[HSEsol] Pb2ZrTiO6 (Pmm2), In substituting for Pb, 1 in 8 (remark: doubtful): computed widest band gap in the vicinity of the Fermi level = 1.277 eV
[r2SCAN] AlGa2InP4 (Cm), Ge-on-Ga substitution (GeGa) (site 2 of 2), doped with 12.5% germanium: computed widest band gap in the vicinity of the Fermi level = 0.698 eV, computed gap between the highest occupied and lowest unoccupied levels = 0.000 eV
[HSE06@PBE] ZnO (F-43m), S substituting for O, 1 in 16: computed widest band gap in the vicinity of the Fermi level = 2.241 eV, computed gap between the highest occupied and lowest unoccupied levels = 2.241 eV [experiment: undoped ZnO (zinc blende, F-43m): band gap = 3.27 eV]
[r2SCAN+rVV10] MoWS2Se2 (P-6m2), Nb-on-W substitution (NbW), 1/4 substitution: computed widest band gap in the vicinity of the Fermi level = 0.662 eV, computed gap between the highest occupied and lowest unoccupied levels = 0.000 eV [experiment: MoWS2Se2 (alloy, P63/mmc): optical gap = 1.74 eV (nanostructure, UV-Vis absorbance)]
[PBEsol] WS2, sheet: computed widest band gap in the vicinity of the Fermi level = 1.828 eV, computed gap between the highest occupied and lowest unoccupied levels = 1.828 eV
[r2SCAN+D3(BJ)] AlGaInP3 (Cm), neutral Al vacancy defect (VAl), supercell of 36 atoms (remark: doubtful: the moment doesn't fit the electron count, so bands are partly filled on this k-mesh): computed widest band gap in the vicinity of the Fermi level = 1.281 eV, computed gap between the highest occupied and lowest unoccupied levels = 0.000 eV
[PBE] TlScS2 (P6_3/mmc): computed widest band gap in the vicinity of the Fermi level = 0.914 eV, computed gap between the highest occupied and lowest unoccupied levels = 0.914 eV [experiment: band gap = 1.51 eV (optical)]
[HSE06] Mn2CrO4 (C2/c), Cl substituting for O (next to 2 Cr and 2 Mn), 1 in 16: computed widest band gap in the vicinity of the Fermi level = 1.492 eV, computed gap between the highest occupied and lowest unoccupied levels = 1.492 eV, net spin magnetic moment per cell = 9 μ_B, highest spin magnetic moment among all atomic sites = 4.545 μ_B